Computed values

crystal; space group; case; functional; remark; result; experimental value
tetragonal KNbO3; -; -; sX-LDA; -; calculated band-gap energy 2.8 eV; -
AcAg2BS4; I222; -3.6% uniaxial deformation along [100]; DFT (r2SCAN); -; cell volume per atom 20 Å³ per atom; -
HfZrO4; I-4m2; +0.75% equibiaxial strain in (001); DFT (PBEsol); -; "strain energy per atom 1.263 meV/atom; average in-plane stress (tensile positive) 2.079 GPa"; -
Sn3SiO8; C2; -; vdW-DF2; -; E_f -1.8 eV atom⁻¹; -
CaAgRhH6; F-43m; -; DFT (r2SCAN); -; me* 0.56 mₑ; -
CoNiGe4; R-3m; pressure: 2.5 GPa; DFT (r2SCAN); -; "lattice parameter a 3.954 Å; lattice parameter c 19.40 Å; ρ 7.739 g/cc; mean NN distance 2.406 Å; d_min(Co–first shell) 2.394 Å; longest center-to-vertex distance in the Co coordination polyhedron 2.412 Å"; -
MgLa2TiO6; R-3; -; r2SCAN+D3(BJ); without LO-TO splitting; highest optical phonon frequency at Γ 740 1/cm; MgLa2TiO6 (P21/c): highest zone-centre phonon 722.2 cm⁻¹ (powder, Raman)
ZrMo2O8; Pmn21; +1% uniaxial strain along [010]; DFT (PBEsol); -; "lowest optical phonon frequency at Γ (imaginary shown as negative) 29.37 1/cm; mean high-frequency relative permittivity 3.738; mean long-wavelength refractive index 1.933"; -
In2GaNSb2; P3m1; +3% equibiaxial strain in (11-20); DFT (r2SCAN); -; εzz (z normal to the (11-20) plane) -2.644 %; -
Sc3In4Si2; P-62m; -; PET-MAD-S 1.6 (machine-learned potential); -; cell volume per atom 21 Å³ per atom; -
HgZn4SeTe4; R3m; -; DFT (PBEsol); without LO-TO splitting; highest optical phonon frequency at Γ 217 1/cm; -
SrCuPb; I41md; -; MS0; -; E_f -0.4 eV atom⁻¹; -
YSI; R-3m; -; r2SCAN+D3(BJ); without LO-TO splitting; highest optical phonon frequency at Γ 294 1/cm; -
CrCuTe4; P2/m; -; DFT (r2SCAN); -; mean distance between the copper site and the 4 closest atoms 2.565 Å; -
CsLi2Sb; R-3m; -; MACE-MPA-0+D3(BJ) (machine-learned potential); -; "C44 6.94 GPa; Poisson's ratio νH in the Hill approximation 0.213; vL (polycrystal) 3.385 km s⁻¹; transverse sound velocity vt of the polycrystalline aggregate 2.044 km s⁻¹; Debye characteristic temperature from elastic data 215.2 K"; -
Mg2Sc3AlO8; R-3m; -; PET-MAD-S 1.6 (machine-learned potential); -; cell volume per atom 11 Å³ per atom; -
ScIrCoGa; F-43m; -; DFT (PBEsol); -; incompressibility 188 GPa; -
Al2Cl2IBr3; P1; -; r2SCAN+D3(BJ); -; me* 0.90 mₑ; -
Al5P2Sb3; I-4m2; -; DFT (r2SCAN); -; cell volume per atom 26 Å³ per atom; -
K2CdSnCl6; R-3; -; hybrid DFT (HSE06); -; ω_max(Γ) of the simulation cell 252.6 1/cm; -
MgAu2AgAl2; P-3m1; -; OFR2; -; E_f -0.4 eV atom⁻¹; -
CaF2; Fm-3m; -; hybrid DFT (HSE06); -; calculated band-gap energy 9.4 eV; band gap 12.0 eV (fluorite)
B7P2Bi3Sb2; R3m; -; DFT (PBEsol); -; E_f 0.5 eV atom⁻¹; -
rutile GeO2; -; -0.75% equibiaxial strain in (110); DFT (r2SCAN); without LO-TO splitting; highest optical phonon frequency at Γ 872 1/cm; unstrained GeO2 (rutile-type, P42/mnm): highest zone-centre phonon 873 cm⁻¹ (300 K, micro-Raman spectroscopy)
Al4PN2Sb; Pm; -; DFT (LDA); -; E_f -0.8 eV atom⁻¹; -
Sr2HfO4; Pbam; +3% biaxial strain in the (001) plane, other dimensions held; N12-SX; -; calculated Eg^dir 5.119 eV; -
Pd3NiSi2; P-4m2; -; DFT (LDA); -; cell volume per atom 14 Å³ per atom; -
WMnFeAl; F-43m; +1% equibiaxial strain in (001); optB88-vdW; -; cell volume per atom 13 Å³ per atom; -
Sr3Sn2O7; Cmmm; -; DFT (PBEsol); -; E_f -2.3 eV atom⁻¹; -
TaNb2Si2; P4/mbm; -; hybrid DFT (HSE06); -; E_f -0.8 eV atom⁻¹; -
BaPt4Cd; F-43m; -; hybrid DFT (HSE06); -; calculated band-gap energy 0.0 eV; -
Al7P4Sb3; R3; -; DFT (r2SCAN); -; hole eff. mass (directional harmonic avg.) 0.331 mₑ; -